First-principles data

MgPb2S2Se (Immm) was studied in HSE06, where its computed band gap equals 0.99 eV. Within PBEsol, hexagonal BaCdPH (#186) is found to have a shear modulus (Hill average) of 33.74 GPa, a Young's modulus (Hill average) of 82.63 GPa, an elastic constant C11 of 99.32 GPa, an elastic constant C12 of 32.76 GPa and an elastic constant C13 of 28.13 GPa. Within HSE06, tetragonal ScPt2Zn (#139) is found to have a lowest optical phonon at the zone centre (negative if imaginary) of 100.8 cm⁻¹. Within PBEsol, rhombohedral FrBe2BO3F2 (#155) (-2% biaxial strain in the (0001) plane) (remark: without LO-TO splitting) is found to have a top optical phonon of 1332 cm-1. Within r²SCAN, orthorhombic MnCu5 (#65) is found to have a lowest optical phonon at the zone centre (negative if imaginary) of 153.3 cm⁻¹. Within LDA, tetragonal Nb3IrNi2 (#123) (on the lattice of Nb3IrPt2) is found to have a density of states within about 0.2 eV of the Fermi level of 1.010 states/eV per atom. cubic NaSrZnBi (#216) was studied in r²SCAN, where its volume equals 29.7 Å³/atom. orthorhombic TiRu2RhAl2 (#65) was studied in r²SCAN, where its density of states within about 0.2 eV of the Fermi level equals 0.352 states/eV per atom. Within r²SCAN, tetragonal Co3GaAl2 (#123) is found to have a volume of 11.3 Å³/atom. monoclinic Au2AgCoIn2 (#5) was studied in MACE-MPA-0 (machine-learned potential) (remark: not the ground state; without LO-TO splitting), where its top optical phonon equals 177 cm-1. Within LDA, trigonal HfSSe (#164) is found to have a volume of 22.0 Å³/atom. Within r²SCAN, tetragonal Ti2Mo2Ru (#139) is found to have an energy of formation of -0.46 eV/atom. Within vdW-DF2, KHBr2 (R-3m) (on the lattice of KHCl2) is found to have a computed smallest direct gap of 4.636 eV. monoclinic ordered CuAlTe1.5Se0.5 (#5) was studied in r2SCAN+D3(BJ)-ATM, where its volume equals 25.5 Å³/atom. tetragonal Ag2InBSe4 (#82) was studied in PET-OMAD-S (machine-learned potential), where its elastic constant C44 equals 19.06 GPa, its Poisson's ratio (Hill average) equals 0.374, its longitudinal speed of sound in a polycrystal equals 3.816 km/s, its transverse speed of sound in a polycrystal equals 1.709 km/s and its elastic Debye temperature equals 202.4 K. Within PET-OMat-S (machine-learned potential), trigonal Ru2CuAl9 (#164) (remark: without LO-TO splitting) is found to have a top optical phonon of 411 cm-1. Within HSE06, rhombohedral ordered Ga0.2Al0.8As0.2Sb0.8 (#160) (-1.5% biaxial strain in the (0001) plane) is found to have a computed band gap of 0.53 eV. Within r²SCAN, LaPtP (P-6m2) is found to have a computed band gap of 0.00 eV. orthorhombic NiSbO2 (#20) (+1% uniaxial strain along [100]) was studied in PBEsol, where its volume equals 13.3 Å³/atom. Within optB88-vdW, orthorhombic HfTa2CN2 (#71) is found to have a volume of 11.3 Å³/atom. YScInAl (P4mm) was studied in r2SCAN+SOC, where its computed band gap equals 0.00 eV. Within PBEsol, monoclinic Y3LuB4 (#8) (-1.6% biaxial strain in the (001) plane) (remark: without LO-TO splitting) is found to have a top optical phonon of 1027 cm-1. monoclinic PtAu5 (#12) (at 8 GPa) was studied in r²SCAN, where its lattice constant a equals 9.450 Å, its lattice constant b equals 2.881 Å, its lattice constant c equals 7.978 Å, its density equals 19.91 g/cm³, its mean distance to the nearest neighbour equals 2.823 Å and its shortest distance from Pt to its first shell of neighbours equals 2.813 Å. Within PBEsol, CaSr3Zn2 (P4mm) is found to have an energy of formation of -0.12 eV/atom. Within PBEsol, monoclinic ordered Mg0.25Cd0.75S0.5Te0.5 (#6) is found to have a lowest optical phonon at the zone centre (negative if imaginary) of 27.87 cm⁻¹. Within MACE-MPA-0 (machine-learned potential), trigonal Si3GeSn2 (#156) is found to have a lowest optical phonon at the zone centre (negative if imaginary) of 56.75 cm⁻¹. Within PBEsol, orthorhombic KLi2Sb (#38) is found to have a density of 2.494 g/cm³, a mean distance to the nearest neighbour of 2.790 Å and a lattice constant c of 8.155 Å. hexagonal ScAl3O6 (#187) was studied in LDA (remark: doubtful: it includes the strain energy of another functional's geometry), where its energy of formation equals -3.27 eV/atom. orthorhombic V2B3 (#63) (+1% biaxial strain in the (001) plane) was studied in r2SCAN+D3(BJ), where its volume equals 8.2 Å³/atom. Experiment gives unstrained V2B3 (Cmcm) a volume of 8.41 Å³/atom (diffraction). Within PBEsol, orthorhombic FeCoNiZnN (#47) (remark: doubtful: the cell and its end members may not have kept one structure) is found to have an energy of mixing from Fe2NiZnN and Co2NiZnN in the P4/mmm structure of 14.70 meV/atom. Within PBEsol, cubic VPd3 (#221) is found to have a volume of 14.1 Å³/atom. Measurements on VPd3 (I4/mmm) find a volume of 14.34 Å³/atom (diffraction). cubic aluminium nitride (AlN) (#216) was studied in PBEsol, where its mean lattice thermal conductivity at 300 K equals 284.3 W/(m K) and its mean lattice thermal conductivity at 300 K with a single isotope of each element equals 284.8 W/(m K). As measured, AlN (2H, P63mc) has a thermal conductivity of 2.85 W/(cm K).